Calculated properties

[PET-OMAD-S (machine-learned potential)] TiPbSe (P4/nmm) (remark: without LO-TO splitting): maximum zone-center phonon frequency (no LO-TO splitting) = 269 cm^-1
[MACE-MPA-0 (machine-learned potential)] Cs4MoS4 (P-43m), in the Rb4MoS4 lattice (remark: without LO-TO splitting): maximum zone-center phonon frequency (no LO-TO splitting) = 328 cm^-1
[GGA-PBEsol] CaAl2Te4 (P-42m) (remark: without LO-TO splitting): maximum zone-center phonon frequency (no LO-TO splitting) = 357 cm^-1
[rev-vdW-DF2] CuNCO (P21/m) (remark: without LO-TO splitting): maximum zone-center phonon frequency (no LO-TO splitting) = 2242 cm^-1
[rVV10] NbSnS2Se2 (P-3m1) (remark: without LO-TO splitting): maximum zone-center phonon frequency (no LO-TO splitting) = 336 cm^-1
[PET-OMat-S (machine-learned potential)] Hf2Rh6C (Fm-3m) (remark: without LO-TO splitting): maximum zone-center phonon frequency (no LO-TO splitting) = 555 cm^-1
[PET-OMat-S (machine-learned potential)] NiCr2S4 (Fd-3m) (remark: without LO-TO splitting): maximum zone-center phonon frequency (no LO-TO splitting) = 367 cm^-1
[PET-OMat-S (machine-learned potential)] Lu5HfN6 (C2/m) (remark: without LO-TO splitting): maximum zone-center phonon frequency (no LO-TO splitting) = 574 cm^-1
[SevenNet-0 (machine-learned potential)] Sc3VCo4 (P4/mmm) (remark: without LO-TO splitting): maximum zone-center phonon frequency (no LO-TO splitting) = 264 cm^-1
[HSE] PbFI, sheet, +2% uniaxial strain in its plane, at right angles to a shortest lattice vector (remark: without LO-TO splitting): maximum zone-center phonon frequency (no LO-TO splitting) = 328 cm^-1
[rVV10] C2As2F12N2Te4 (P21/c), at 2 GPa (remark: without LO-TO splitting): maximum zone-center phonon frequency (no LO-TO splitting) = 2292 cm^-1
[PET-OMat-S (machine-learned potential)] CuV2Se4 (C2/m) (remark: without LO-TO splitting): maximum zone-center phonon frequency (no LO-TO splitting) = 312 cm^-1
[MACE-MPA-0 (machine-learned potential)] HfTiV2Pd12 (I4/mmm) (remark: without LO-TO splitting): maximum zone-center phonon frequency (no LO-TO splitting) = 229 cm^-1
[GGA-PBEsol] YLuAl2O6 (P4/mmm) (remark: without LO-TO splitting): maximum zone-center phonon frequency (no LO-TO splitting) = 838 cm^-1
[SevenNet-0 (machine-learned potential)] Cd7HgSeTe7 (Pmm2) (remark: without LO-TO splitting): maximum zone-center phonon frequency (no LO-TO splitting) = 155 cm^-1
[GGA-PBEsol] CuPo (F-43m) (remark: without LO-TO splitting): maximum zone-center phonon frequency (no LO-TO splitting) = 171 cm^-1
[SevenNet-0 (machine-learned potential)] PbSnZnS3 (I4mm) (remark: without LO-TO splitting): maximum zone-center phonon frequency (no LO-TO splitting) = 279 cm^-1
[GGA-PBEsol] Ti3Co2Al3 (P-62m) (remark: without LO-TO splitting): maximum zone-center phonon frequency (no LO-TO splitting) = 371 cm^-1
[rVV10] C10H10Cl4N2Pt (C2/m), at 3 GPa (remark: without LO-TO splitting): maximum zone-center phonon frequency (no LO-TO splitting) = 3175 cm^-1
[EAM (force field)] Ti2CoCuAl4 (R-3m) (remark: without LO-TO splitting): maximum zone-center phonon frequency (no LO-TO splitting) = 269 cm^-1
[r²SCAN] carbon dioxide (P21/c) (remark: without LO-TO splitting): maximum zone-center phonon frequency (no LO-TO splitting) = 1336 cm^-1 [expt.: CO2 (alpha-CO2 (cubic), Pa-3): highest zone-centre phonon 2344 cm⁻¹ (film, 65 K, infrared transmission spectroscopy)]
[MACE-MPA-0 (machine-learned potential)] TaVO4 (Pmn21) (remark: without LO-TO splitting): maximum zone-center phonon frequency (no LO-TO splitting) = 781 cm^-1
[PET-OMat-S (machine-learned potential)] V2Co3Cu (Amm2) (remark: without LO-TO splitting): maximum zone-center phonon frequency (no LO-TO splitting) = 301 cm^-1
[PET-OMat-S (machine-learned potential)] Ag8Ga (I4/mmm) (remark: without LO-TO splitting): maximum zone-center phonon frequency (no LO-TO splitting) = 139 cm^-1